compound	space group	functional	result	experiment
CoNi3Sn8	No. 123	LDA	density 8.605 g/cm³; mean distance to the nearest neighbour 2.639 Å; lattice constant a 4.316 Å; lattice constant c 12.28 Å; mean distance from the Sn site to its first shell of neighbours 2.821 Å	-
Sr-åkermanite (strontium magnesium disilicate)	-	r²SCAN	density 3.676 g/cm³; mean distance to the nearest neighbour 1.806 Å; lattice constant a 8.016 Å; lattice constant c 5.169 Å; mean distance from the Si site to its 4 nearest neighbours 1.633 Å	a = 8.01, c = 5.164 Å (powder X-ray diffraction)